DFT results

| Formula | Symmetry | Case | Functional | Remark | Result | experiment |
|---|---|---|---|---|---|---|
| MgIr3 | Imm2 | at p = 6 GPa | r2SCAN meta-GGA | - | lowest zone-centre optic mode frequency (negative when imaginary) 123.2 cm⁻¹ | - |
| vacancy-ordered double perovskite rubidium hexabromostannate(IV) | - | biaxially strained by +0.75% in the (001) plane | PET-MAD-S 1.6 (machine-learned potential) | - | average volume per atom 34.4 A^3/atom | - |
| ordered InAs0.8P0.2 | Imm2 | - | r2SCAN+D3(BJ) | - | hole effective mass (harmonic mean over directions) 0.070 m₀ | - |
| TiNb3B4 | Pmm2 | - | PET-OMAD-S (machine-learned potential) | without LO-TO splitting | highest Γ-point phonon frequency 638 cm⁻¹ | - |
| In3NAs2 | P3m1 | +1.5% uniaxial deformation along [0001] | DFT (PBEsol) | - | density of states within about 0.2 eV of the Fermi energy 0.143 states/eV per atom; energy relative to the unstrained structure 1.695 meV/atom; σ_uniaxial (tensile > 0) 1.593 GPa | - |
| RbBaSrO6Br | R3m | constrained to the RbBaSrO6I lattice | r2SCAN meta-GGA | - | mean distance to the closest neighbouring atom 2.079 Å | - |
| AgNb3O8 | C2/c | - | r2SCAN meta-GGA | - | average volume per atom 12.6 A^3/atom | AgNb3O8 (Ibam): volume = 11.16 Å³/atom (diffraction) |
| LaCO3F | P-62m | +1.2% shear strain between [0001] and [11-20] | DFT (PBEsol) | - | theoretical smallest direct gap 4.339 eV | - |